Simulation summary

[hybrid DFT (HSE06)] LiSO3F (C2/m): computed Eg = 8.20 eV
[HSE06+D3] HgCd4Te5 (R3m): computed Eg = 1.13 eV; vs experiment: HgCd4Te5 (alloy, F-43m): band gap 1.05 eV (300 K, optical transmission)
[hybrid DFT (HSE06)] La₁₅ScMo₈O₄₈ (Cm, no. 8): computed Eg = 5.00 eV
[DFT (r2SCAN)] BaNiAs₂ (Cmcm, no. 63): computed Eg = 0.00 eV
[hybrid DFT (HSE06)] LaSeF (P63/mmc): computed Eg = 2.62 eV; vs experiment: band gap 2.81 eV (powder, diffuse reflectance)
[hybrid DFT (HSE06)] NdSbO4 (C2/c) (remark: 4f levels left out): computed Eg = 4.14 eV
[DFT (r2SCAN)] K₂SnBr₆ (P2₁/c, no. 14): computed Eg = 2.22 eV
[DFT (r2SCAN)] Sc₇NbMo₁₂O₄₈ (P1, no. 1): computed Eg = 0.07 eV
[DD-RSH-CAM with spin-orbit coupling] defect chalcopyrite CdGa₂S₄: computed Eg = 3.86 eV; vs experiment: band gap 3.44 eV
[hybrid DFT (HSE06)] α-PbSnF₄ (P4/nmm, no. 129): computed Eg = 4.24 eV; vs experiment: PbSnF4 (fluorite, Fm-3m): band gap 3.5 eV (quenched to room temperature)
[r2SCANh] Sn15GeO32 (Fmmm): computed Eg = 2.78 eV
[DFT (r2SCAN)] Ca₃Al₂O₆ (R-3, no. 148): computed Eg = 4.25 eV
[hybrid DFT (HSE06)] RbSb₂Se₄ (P-1, no. 2): computed Eg = 1.58 eV
[hybrid DFT (HSE06)] NaFeSnO₄ (Pmc2₁, no. 26): computed Eg = 2.92 eV
[B3LYP] Ba₇MgW₈O₃₂ (P1, no. 1): computed Eg = 6.34 eV
[r2SCAN+U] Co₂P₂O₇ (P2₁/c, no. 14): computed Eg = 3.75 eV
[G0W0 from HSE06 with spin-orbit coupling] Ca₈Nb₇VO₂₄(O₂)₄ (P1, no. 1), start: HSE06: computed Eg = 4.20 eV
[hybrid DFT (HSE06)] Ag₂CdGeTe₂Se₂ (C2, no. 5): computed Eg = 0.79 eV
[QSGW] alpha-GaO(OH) (Pnma, no. 62): computed Eg = 7.80 eV; vs experiment: GaO(OH) (Pnma): band gap 4.9 eV (nanostructure, UV-vis absorption)
[hybrid DFT (HSE06)] kesterite Ag₂ZnSnTe₄: computed Eg = 0.86 eV
[hybrid DFT (HSE06)] tetragonal CaTiO₃: computed Eg = 3.85 eV; vs experiment: CaTiO3 (perovskite): band gap 3.5 eV (approximate value)
[DFT (r2SCAN)] CsAg₃Cu₄Al₈Te₁₆ (I-4, no. 82): computed Eg = 1.21 eV
[GW (G0W0 from r2SCAN)] Ba₂Sc₂O₅ (Pbam, no. 55), start: r²SCAN: computed Eg = 4.59 eV
[hybrid DFT (HSE06)] Mg₄VO₅ (I4/m, no. 87): computed Eg = 3.33 eV
[hybrid DFT (HSE06)] GaNbO4 (C2/m): computed Eg = 5.12 eV
[hybrid DFT (HSE06)] CuScW₂O₈ (P2/c, no. 13): computed Eg = 1.90 eV
[hybrid DFT (HSE06)] K₂CdSnTe₄ (I-42m, no. 121): computed Eg = 1.46 eV
[hybrid DFT (HSE06)] Sr2ThO4 (Pbam): computed Eg = 4.90 eV
[DFT (r2SCAN)] TaV (Cmmm, no. 65): computed Eg = 0.00 eV
[hybrid DFT (HSE06)] Ba₂Ca₂As₂O (I4/mmm, no. 139): computed Eg = 1.08 eV
[r2SCAN+rVV10] Hg₇Cd₄MoTe₈S₄ (P1, no. 1): computed Eg = 0.00 eV
[r2SCANh] NaLaOsH₆ (F-43m, no. 216): computed Eg = 3.60 eV